Simulation summary

DFT-PBEsol run on MnSnAs2 [Pna2_1] finished: maximum atomic magnetic moment μ_max = 3.56 Bohr magnetons, μ_0M = 0.00 T, FM stabilisation energy against the most favourable competing order = -151 meV per magnetic atom
r2SCAN+U run on monoclinic double perovskite Sr2MnTeO6 finished: maximum atomic magnetic moment μ_max = 4.19 Bohr magnetons, μ_0M = 0.00 T, FM stabilisation energy against the most favourable competing order = -28.4 meV per magnetic atom
r2SCAN+U run on orthorhombic holmium ferrite (remark: 4f moments left out) finished: maximum atomic magnetic moment μ_max = 3.93 Bohr magnetons, μ_0M = 0.00 T, FM stabilisation energy against the most favourable competing order = -205 meV per magnetic atom [measured: ordered moment = 7.5 μB (for Ho, 1.25 K, neutron powder diffraction), saturation magnetisation = 0.0091 T (orthoferrite, weak net moment)]
r2SCAN+rVV10 run on PdReCl6 [R-3] finished: maximum atomic magnetic moment μ_max = 1.40 Bohr magnetons, μ_0M = 0.00 T
DFT (r2SCAN) run on K2Li3FeS4 [C222] finished: maximum atomic magnetic moment μ_max = 3.60 Bohr magnetons, μ_0M = 0.00 T, FM stabilisation energy against the most favourable competing order = -27 meV per magnetic atom
DFT (r2SCAN) run on ZnNi(CN)2 [P3m1] (remark: the magnetic order is undecided) finished: maximum atomic magnetic moment μ_max = 0.77 Bohr magnetons, μ_0M = 0.00 T, abs((N_↑ − N_↓)/(N_↑ + N_↓)) at E_F = 0.0 %, FM stabilisation energy against the most favourable competing order = -3 meV per magnetic atom
DFT (r2SCAN) run on LaYMn4 [F-43m] finished: maximum atomic magnetic moment μ_max = 4.00 Bohr magnetons, μ_0M = 0.00 T, abs((N_↑ − N_↓)/(N_↑ + N_↓)) at E_F = 0.0 %, FM stabilisation energy against the most favourable competing order = -209 meV per magnetic atom
r2SCAN+U run on cobalt(IV) fluoride (CoF4) [I4_1md] (remark: the magnetic order is undecided) finished: maximum atomic magnetic moment μ_max = 0.75 Bohr magnetons, μ_0M = 0.21 T, FM stabilisation energy against the most favourable competing order = 0.0 meV per magnetic atom
DFT-PBE run on CrSeI [I4_1md] finished: maximum atomic magnetic moment μ_max = 2.89 Bohr magnetons, μ_0M = 0.43 T, FM stabilisation energy against the most favourable competing order = 33 meV per magnetic atom
DFT (r2SCAN) run on TlFeO2 [R-3m] finished: maximum atomic magnetic moment μ_max = 3.87 Bohr magnetons, μ_0M = 0.00 T, abs((N_↑ − N_↓)/(N_↑ + N_↓)) at E_F = 0.0 %, FM stabilisation energy against the most favourable competing order = -68.9 meV per magnetic atom
DFT-PBE run on LiCuMnS2 [P2_1/m] finished: maximum atomic magnetic moment μ_max = 3.58 Bohr magnetons, μ_0M = 0.00 T, FM stabilisation energy against the most favourable competing order = -364 meV per magnetic atom
r2SCAN+rVV10 run on 1T-Gd2CCl2 (remark: the magnetic order is undecided) finished: maximum atomic magnetic moment μ_max = 6.96 Bohr magnetons, μ_0M = 0.00 T, FM stabilisation energy against the most favourable competing order = 0.0 meV per magnetic atom
DFT (r2SCAN) run on Ca5Mn2Sn2Te3 [I4/mmm] finished: maximum atomic magnetic moment μ_max = 4.14 Bohr magnetons, μ_0M = 0.00 T, FM stabilisation energy against the most favourable competing order = -233 meV per magnetic atom
r2SCAN+U run on Ni5O6 [C2/m] finished: maximum atomic magnetic moment μ_max = 1.66 Bohr magnetons, μ_0M = 0.22 T, FM stabilisation energy against the most favourable competing order = -46.1 meV per magnetic atom
DFT (r2SCAN) run on GdThN2 [R-3m] finished: maximum atomic magnetic moment μ_max = 6.96 Bohr magnetons, μ_0M = 0.00 T, abs((N_↑ − N_↓)/(N_↑ + N_↓)) at E_F = 0.0 %, FM stabilisation energy against the most favourable competing order = -5 meV per magnetic atom
DFT (r2SCAN) run on Sr2MnSbO6 [C2/m] finished: maximum atomic magnetic moment μ_max = 3.26 Bohr magnetons, μ_0M = 0.37 T, FM stabilisation energy against the most favourable competing order = 4 meV per magnetic atom
DFT (r2SCAN) run on Na2MnNiH6 [P4/mbm] finished: maximum atomic magnetic moment μ_max = 3.40 Bohr magnetons, μ_0M = 0.00 T, FM stabilisation energy against the most favourable competing order = -63 meV per magnetic atom
r2SCAN+rVV10 run on Heusler Co2NbAl finished: maximum atomic magnetic moment μ_max = 1.19 Bohr magnetons, μ_0M = 0.45 T, abs((N_↑ − N_↓)/(N_↑ + N_↓)) at E_F = 100 %, FM stabilisation energy against the most favourable competing order = 127 meV per magnetic atom [measured: ordered moment = 0.67 μB (for Co), saturation moment per atom = 0.338 μB (L2_1)]
r2SCAN+rVV10 run on Gd2CBr2 [P-3m1] (remark: the magnetic order is undecided) finished: maximum atomic magnetic moment μ_max = 6.95 Bohr magnetons, μ_0M = 1.34 T, FM stabilisation energy against the most favourable competing order = -0.3 meV per magnetic atom
r2SCAN+U run on Ra3BaCo4O12 [Cm] finished: maximum atomic magnetic moment μ_max = 2.83 Bohr magnetons, μ_0M = 0.09 T, FM stabilisation energy against the most favourable competing order = -24 meV per magnetic atom
r2SCAN+D3 run on BaCe3O4Cl4 [P4mm] finished: maximum atomic magnetic moment μ_max = 0.70 Bohr magnetons, μ_0M = 0.10 T, abs((N_↑ − N_↓)/(N_↑ + N_↓)) at E_F = 100 %, FM stabilisation energy against the most favourable competing order = 1 meV per magnetic atom
r2SCAN+U run on La2CuTiO6 [P21/c] finished: maximum atomic magnetic moment μ_max = 0.54 Bohr magnetons, μ_0M = 0.00 T, FM stabilisation energy against the most favourable competing order = -110 meV per magnetic atom
r2SCAN+U run on Na2MnO3 [Fddd] finished: maximum atomic magnetic moment μ_max = 2.70 Bohr magnetons, μ_0M = 0.00 T, FM stabilisation energy against the most favourable competing order = -8 meV per magnetic atom
r2SCAN+U run on manganese(II) chromate (MnCrO4) [Cmmm] (remark: the magnetic order is undecided) finished: maximum atomic magnetic moment μ_max = 2.66 Bohr magnetons, μ_0M = 1.03 T, FM stabilisation energy against the most favourable competing order = 0.0 meV per magnetic atom [measured: Mn0.5Cr0.5O2 (alloy, orthorhombically distorted rutile, CaCl2 type, Pnnm): saturation moment per atom = 0.107 μB]